Computed values

orthorhombic Y3SiN [Cmcm], -0.5% isotropic strain within the (001) plane by PBEsol -> volume 20.0 Å³/atom
tetragonal BaLaMn2S5 [P4/mmm], -1.5% isotropic strain within the (001) plane by MACE-MPA-0 (machine-learned potential) -> volume 22.7 Å³/atom
triclinic AlS2 [P-1] by rev-vdW-DF2 -> volume 22.1 Å³/atom
Cu3AgZn2Si2Te8 [C2] by r²SCAN -> volume 27.4 Å³/atom
orthorhombic elemental chlorine (Cl) [Cmce], at 6 gigapascals by r2SCAN+D3(BJ) -> volume 20.3 Å³/atom; vs measured: Cl (Cmce) at ambient pressure: volume = 29.05 Å³/atom (diffraction)
orthorhombic SnFeH [Pmma] by rVV10 -> volume 12.5 Å³/atom
YCoIr4 [Cmmm], at 2.5 GPa by PBEsol -> volume 15.9 Å³/atom
tetragonal SnGeTe2 [P4/mmm] by LDA -> volume 28.1 Å³/atom
monoclinic Ta2Nb2Ru5Co [Cm], Cm ordering, 80% unlike pairs by r²SCAN -> volume 15.0 Å³/atom
Y2Co3NiSi4 [C222] by PET-OMat-S (machine-learned potential) -> volume 14.7 Å³/atom
tetragonal CsFeSb [P4/nmm], at 4 gigapascals by PBEsol -> volume 25.5 Å³/atom
cubic YNi4Cd [F-43m], -1% isotropic strain within the (001) plane by PBEsol -> volume 13.7 Å³/atom
monoclinic Si2H2Cl4 [P21/c], at 2 gigapascals by rVV10 -> volume 19.6 Å³/atom
monoclinic PtTaF6 [C2/m] by LDA -> volume 13.4 Å³/atom
cubic V6WSi [Pm-3] by SevenNet-0 (machine-learned potential) -> volume 13.8 Å³/atom
A15 V3Pt [Pm-3n] by WC -> volume 13.6 Å³/atom; vs measured: volume = 13.95 Å³/atom (diffraction)
orthorhombic Mg3PbSe2Te2 [Fmm2] by PBEsol -> volume 31.8 Å³/atom
Ca6HfS8 [Fm-3m], +3% uniaxial strain along [111] by PBEsol -> volume 23.7 Å³/atom
rhombohedral caesium hexachloroantimonate (CsSbCl6) [R-3m] by r²SCAN -> volume 33.2 Å³/atom
triclinic SnAu2Cl8 [P-1] by rev-vdW-DF2 -> volume 25.3 Å³/atom
SnHgS2 [P3m1] by SCAN -> volume 27.8 Å³/atom
hexagonal MgZrTe2 [P63/mmc] by r2SCANh -> volume 25.1 Å³/atom
YAlO3 [R-3c] by PBEsol -> volume 10.0 Å³/atom; vs measured: YAlO3 (P63/mmc): volume = 12.34 Å³/atom (diffraction)
monoclinic Nb4Te5S3 [Cm] by r2SCAN+rVV10 -> volume 24.7 Å³/atom